HSE06@PBE run on SnSi7 (space group Pm), -0.5% biaxial strain in the (001) plane finished: computed minimum direct band gap = 0.790 eV
DFT (r2SCAN) run on Ti3Cu2TeP6O24 (space group #146), (0001) plane strained biaxially by -1.5% finished: unit-cell parameter a = 8.533 Å, unit-cell parameter c = 21.48 Å, mass density = 3.561 g cm⁻³, nearest-neighbor distance averaged over all atoms = 1.618 Å, shortest Cu–neighbor distance in the first coordination shell = 2.226 Å, d_max from Cu to its first coordination shell = 2.411 Å
PET-OMat-S (machine-learned potential) run on B2 HgMn finished: formation energy from the elements = 0.31 eV per atom; vs observed: formation enthalpy -1 kcal/mol
r2SCAN+D3(BJ) run on WS2 (space group #194), [11-20] axis strained uniaxially by +2% (remark: without LO-TO splitting) finished: highest-frequency Γ mode without LO–TO splitting = 441 cm-1; vs observed: unstrained WS2 (P63/mmc): highest zone-centre phonon 438.3 cm⁻¹ (powder, 300 K, infrared reflectance)
DFT-PBE run on Zn7Co8RuSb8 (space group #225) finished: net magnetization = 0.00 μB per atom
DFT-PBEsol run on TiSiO4 (space group #3), [010] axis strained uniaxially by -3.6% finished: strain-induced change in total energy = 4.375 meV per atom, uniaxial normal stress (compression negative) = -2.143 GPa
DFT-PBEsol run on Al2PAs (space group P3m1), -0.8% uniaxial strain along [0001] finished: εs = 11.1
SevenNet-l3i5 (machine-learned potential) run on Nb2Se5 (space group #65) finished: softest optical mode frequency at q = 0 (negative if unstable) = -71.57 cm-1
PBE+D3(BJ) run on Ga2TeSe (space group P-3m1), +1% biaxial strain in the (0001) plane finished: unit-cell parameter a = 3.973 Å, unit-cell parameter c = 16.17 Å, mass density = 5.200 g cm⁻³, nearest-neighbor distance averaged over all atoms = 2.523 Å, shortest Se–neighbor distance in the first coordination shell = 2.539 Å, d_max from Se to its first coordination shell = 2.539 Å
DFT-PBEsol run on ordered CdS0.8Te0.2 (space group #160), [0001] axis strained uniaxially by -0.75% finished: mean lateral strain ε_lat = 0.234 %
PET-OMat-S (machine-learned potential) run on Ga3Al5Te4Se4, freestanding sheet, -1.6% equibiaxial in-plane strain finished: strain-induced change in total energy = 4.318 meV per atom, avg. in-plane σ2D (tension > 0) = -1.304 N/m
DFT-PBEsol run on MoW6 (space group #69), [010] axis strained uniaxially by -0.75% finished: N(E) within ~0.2 eV of EF = 0.463 states/eV per atom, strain-induced change in total energy = 1.399 meV per atom, uniaxial normal stress (compression negative) = -3.250 GPa
DFT-PBEsol run on Mo3Ti3C2P4 (space group #164) finished: elastic tensor component C33 = 446.3 GPa, elastic tensor component C44 = 132.8 GPa, VRH Poisson's ratio = 0.255, longitudinal sound velocity vl (polycrystalline) = 7.869 km/s, aggregate shear-wave velocity VS = 4.515 km/s, ΘD (elastic) = 634.9 K
SevenNet-l3i5+D3(BJ) (machine-learned potential) run on Cd3Se2Te (space group #36), (010) plane strained biaxially by -1% finished: cell volume per atom = 30.3 Å³ per atom
PET-OMAD-S (machine-learned potential) run on Pt2VSi3 (space group #26) finished: isotropic shear modulus μ (Hill approximation) = 92.35 GPa, E_Hill = 237.6 GPa, VRH Poisson's ratio = 0.286, longitudinal sound velocity vl (polycrystalline) = 5.466 km/s, aggregate shear-wave velocity VS = 2.991 km/s, ΘD (elastic) = 411.1 K
DFT-PBE run on NiPt2IrSi4 (space group #6), (001) plane strained biaxially by -3% finished: computed bandgap = 0.00 eV